Computed values

With MACE-MPA-0 (machine-learned potential), we obtain for Ca<sub>2</sub>Cu<sub>2</sub>AsSb (P-6m2, #187) (-2.4% biaxial strain in the (10-10) plane) a volume of 21.3 Å³ per atom. Calculations on WSSe (R3m) (+1% biaxial strain in the (0001) plane) with HSE06+D3(BJ) yield a volume of 17.9 Å³ per atom. Calculations on Sc<sub>4</sub>Ga<sub>3</sub>N<sub>7</sub> (R3m, #160) with r2SCAN+rVV10 yield a volume of 10.5 Å³ per atom. Calculations on Pt<sub>3</sub>Se<sub>4</sub>Te<sub>2</sub> (P3m1, #156) (+0.8% uniaxial strain along [11-20]) with r2SCAN+D3(BJ) yield a volume of 21.9 Å³ per atom. With EAM (force field), we obtain for Ta<sub>3</sub>Mo (P2/m, #10) a volume of 17.3 Å³ per atom. With EAM (force field), we obtain for Ta<sub>3</sub>ZrW<sub>2</sub> (P4/mmm, #123) (+3% uniaxial strain along [001]) a volume of 17.8 Å³ per atom. Calculations on CaZnO<sub>2</sub> (R-3m, #166) with rigid-ion Morse (force field) (remark: doubtful: it relaxed to a cell whose proportions differ from the given one's by over 8%) yield a volume of 16.6 Å³ per atom. Calculations on LiAuMoSe<sub>4</sub> (I-4, #82) with r2SCAN+rVV10 yield a volume of 26.1 Å³ per atom. Calculations on MgRh<sub>2</sub>AgB (P4/mmm, #123) with r²SCAN yield a volume of 14.2 Å³ per atom. With GGA-PBEsol, we obtain for MoAs<sub>2</sub> (C2/m, #12) (+1.5% uniaxial strain along [001]) a volume of 16.7 Å³ per atom. Measurements on unstrained MoAs2 (C2) find a volume of 16.77 Å³/atom (diffraction). With vdW-DF3-opt1, we obtain for Ge2Te3 (R-3m) a volume of 26.9 Å³ per atom. With PET-MAD-S 1.6 (machine-learned potential), we obtain for PbHgBe<sub>2</sub>Te<sub>4</sub> (P3m1, #156) a volume of 30.4 Å³ per atom. With r²SCAN, we obtain for Sr<sub>2</sub>TiRuO<sub>6</sub> (I4/m, #87) (at 5 GPa) a volume of 11.7 Å³ per atom. Calculations on Sc3InN4 (I4/mmm) (at 3 GPa) with SevenNet-l3i5 (machine-learned potential) yield a volume of 11.8 Å³ per atom. Calculations on NbTe<sub>2</sub>IBr (P-1, #2) with rVV10 yield a volume of 31.4 Å³ per atom. With GGA-PBEsol, we obtain for VMo<sub>6</sub> (R-3m, #166) a volume of 15.0 Å³ per atom. With SG4, we obtain for Cd<sub>2</sub>SeTe (P3m1, #156) a volume of 31.2 Å³ per atom. Calculations on La<sub>2</sub>Ru<sub>4</sub>ZnGe<sub>3</sub> (P-4m2, #115) with r²SCAN yield a volume of 18.6 Å³ per atom. Calculations on V<sub>2</sub>Se<sub>5</sub> (C2/c, #15) with GGA-PBEsol yield a volume of 20.3 Å³ per atom. With HSE06, we obtain for MoP<sub>2</sub> (Cmc2<sub>1</sub>, #36) (+2% biaxial strain in the (100) plane) a volume of 14.8 Å³ per atom. Calculations on hexagonal close-packed Pt with HSE06 yield a volume of 15.3 Å³ per atom. As measured, Pt (Fm-3m) has a volume of 15.08 Å³/atom (diffraction). With PET-OMat-S (machine-learned potential), we obtain for Ga6N5As (P31m) a volume of 13.3 Å³ per atom. Calculations on Nb<sub>5</sub>Mo (P4/mmm, #123) with vdW-DF2 yield a volume of 18.8 Å³ per atom. With SOGGA, we obtain for Zr3TiV4Ge4 (I4mm) a volume of 15.9 Å³ per atom. Calculations on TiV3In2C2 (P3m1) with optB88-vdW yield a volume of 14.0 Å³ per atom. With PET-OMat-S (machine-learned potential), we obtain for HfTi<sub>3</sub>Si<sub>2</sub>C<sub>6</sub> (P3m1, #156) (-0.75% biaxial strain in the (0001) plane) a volume of 12.7 Å³ per atom. With GGA-PBEsol, we obtain for TiSnO<sub>4</sub> (Cmmm, #65) a volume of 11.3 Å³ per atom. Calculations on HfNbSi<sub>2</sub>CGe<sub>3</sub> (Cm, #8) with HSE06 yield a volume of 16.9 Å³ per atom. With r²SCAN, we obtain for Na<sub>2</sub>CdTe<sub>2</sub> (P3m1, #156) a volume of 30.7 Å³ per atom. With rev-vdW-DF2, we obtain for Ba<sub>2</sub>Sb (Fm-3m, #225) a volume of 45.6 Å³ per atom. Calculations on Hg3Zn5S5Se3 (P3m1) (+2.4% biaxial strain in the (0001) plane) with Stillinger-Weber (force field) yield a volume of 23.3 Å³ per atom. With r2SCAN+D3(BJ), we obtain for BeCdSn<sub>2</sub>SbAs<sub>3</sub> (Cm, #8) (-3.6% biaxial strain in the (001) plane) a volume of 25.1 Å³ per atom.